Calculated properties

ZrVF6 [Fm-3m] by LDA => formation energy -3.5 eV per atom
FeCoNi [Imm2] by MEAM (force field) => volume 11 Å³ per atom
PbHfSr₂O₆ [I4/m, No. 87] by r2SCAN => calculated band gap 2.9 eV
HfTiPb₂O₆ [P4/mmm, No. 123] by PBEsol => volume 13 Å³ per atom
wurtzite indium monophosphide by PBEsol => volume 25 Å³ per atom; vs expt.: InP (F-43m): volume 25.41 Å³/atom (diffraction)
DyMn2CoSi2 [Cmmm] by PBE => lattice constant a 5.344 Å, lattice constant b 8.889 Å, lattice constant c 3.675 Å
elemental rhodium by PBE => elastic constant C44 186.2 GPa, Poisson's ratio (Hill average) 0.251, longitudinal speed of sound in a polycrystal 6.172 km/s, transverse speed of sound in a polycrystal 3.556 km/s, elastic Debye temperature 487.4 K; vs expt.: C44 184 GPa (fcc, 300 K), Poisson's ratio 0.26 (fcc), longitudinal speed of sound 6190 m/s (fcc, 293 K), transverse speed of sound 3470 m/s, Debye temperature 528.6 K (polycrystal, calorimetric, adiabatic calorimetry at 1.4-4.2 K)
scandium orthotantalate [Cmmm, No. 65], -0.8% biaxial strain parallel to (001) by PBEsol => lattice constant a 6.607 Å, lattice constant b 6.797 Å, lattice constant c 3.127 Å, density 6.856 g/cm³, mean distance to the nearest neighbour 1.991 Å, shortest distance from Sc to its first shell of neighbours 2.069 Å
Ga₄TeSe₃ [P3m1, No. 156], +2.4% biaxial strain parallel to (0001) by PBE+D3(BJ) => strain normal to the (0001) plane -1.800 %
Ga₃Al₅ [C2/m, No. 12] by PBEsol (remark: doubtful) => density of states at the Fermi level 0.411 states/eV per atom
ScYSi₂O₇ [C2/m, No. 12], C2 chemical order, 67% hetero-pairs by PBEsol (remark: doubtful: it includes the strain energy of another functional's geometry) => energy relative to the C2 order with 100% unlike pairs 0.813 meV/atom
ZnMg₄O₅ [Immm, No. 71], with the lattice vectors of Mg₄CdO₅ by PBE+D3 => electron effective mass 0.30 electron masses
HfSi7C8 [P3m1] by MACE-MPA-0 (machine-learned potential) => volume 11 Å³ per atom
MoWS₂Se₂ [P6̄m2, No. 187], +1% strain along the [11̄00] axis, no transverse cell relaxation by GFN1-xTB (tight binding) (remark: doubtful: it relaxed to a cell whose proportions differ from the given one's by over 8%) => hole mass (harmonic mean over directions) 1.087 m_e, energy relative to the unstrained cell 0.903 meV/atom, uniaxial stress, positive in tension 1.591 GPa
SnPbNb₆ [Pm3̄, No. 200] by PBE => density of states within about 0.2 eV of the Fermi level 1.380 states/eV per atom
MnRbTe₂ [I4̄m2, No. 119], +1% biaxial strain parallel to (100) by PBE => lattice constant c 14.95 Å, density 4.600 g/cm³, mean distance to the nearest neighbour 2.935 Å, shortest distance from Te to its first shell of neighbours 2.640 Å, longest distance from Te to its first shell of neighbours 2.645 Å, strain normal to the (100) plane -0.808 %; vs expt.: unstrained MnRbTe2 (I-4m2): a = 4.539, c = 15.055 Å (single crystal, single-crystal X-ray diffraction)
FeCr2Te4 [Fd-3m] by r2SCAN => formation energy -0.3 eV per atom
perovskite TaSrNO₂ [I4/mcm, No. 140], +4.5% biaxial strain parallel to (100) by PBEsol => lattice constant c 8.570 Å, density 7.664 g/cm³, mean distance to the nearest neighbour 2.176 Å, shortest distance from O to its first shell of neighbours 2.019 Å, longest distance from O to its first shell of neighbours 2.047 Å, strain normal to the (100) plane -2.746 %; vs expt.: unstrained TaSrNO2 (I4/mcm): a = 5.7, c = 8.078 Å (powder, X-ray diffraction)
Cd₄S₂SeTe [Cm, No. 8], uniaxial [010] strain of -1.5% by PBEsol => longest distance from Cd to its first shell of neighbours 2.763 Å, mean transverse strain 0.534 %
24R-carborundum by SevenNet-0+D3(BJ) (machine-learned potential) => volume 10 Å³ per atom; vs expt.: volume 10.37 Å³/atom (24-layer polytype, diffraction)
K4HgAs2 [R-3m] by revPBE => calculated band gap 0.9 eV
AlGaIn₂Sb₄ [P4̄m2, No. 115] by PBE+D3(BJ) => volume 32 Å³ per atom
ZnHgMgTe₃ [Cm, No. 8] by MACE-MPA-0+D3(BJ) (machine-learned potential) => shear modulus (Hill average) 14.69 GPa, Young's modulus (Hill average) 39.68 GPa, Poisson's ratio (Hill average) 0.350, longitudinal speed of sound in a polycrystal 3.324 km/s, transverse speed of sound in a polycrystal 1.596 km/s, elastic Debye temperature 167.8 K
InScPI [P4mm] by LDA (VWN) => density of states within about 0.2 eV of the Fermi level 0.106 states/eV per atom
L12 AuPd₃ [Pm3̄m, No. 221] by PET-OMAD-S (machine-learned potential) => volume 15 Å³ per atom
orthorhombic tridymite (SiO2) [C2221], +1% biaxial strain in the (001) plane by non-SCC DFTB (tight binding) => energy relative to the unstrained cell 0.650 meV/atom, mean in-plane stress, positive in tension 0.748 GPa
Al₂LuScO₆ [Pmma, No. 51], pressure: 4 GPa by PBE => hole mass (harmonic mean over directions) 1.152 m_e
Cd₄Se₃Te [Pmm2, No. 25], with the lattice vectors of Hg₄Se₃Te by PBEsol => elastic Debye temperature 178.8 K
Ba8As4OH2 [I4/mmm] by PBE+D3(BJ) => calculated band gap 0.6 eV
V₂TaN₃ [Cm, No. 8] by r2SCAN => mean distance from the V site to its 6 nearest neighbours 2.114 Å
indium(II) telluride, two-dimensional (2D) nanosheet, uniaxial ΔL/L_0 = +1% along the in-plane direction orthogonal to a shortest lattice vector by PBE => energy relative to the unstrained cell 0.505 meV/atom, uniaxial stress, positive in tension 0.401 N/m
Ga₃Ag₃S₂Se₄, two-dimensional (2D) nanosheet, with the lattice vectors of In₃Ga₃S₂Se₄ by PBEsol => mean distance to the nearest neighbour 2.395 Å, height between the outermost atoms 5.755 Å, mean distance from the Ag site to its 4 nearest neighbours 2.631 Å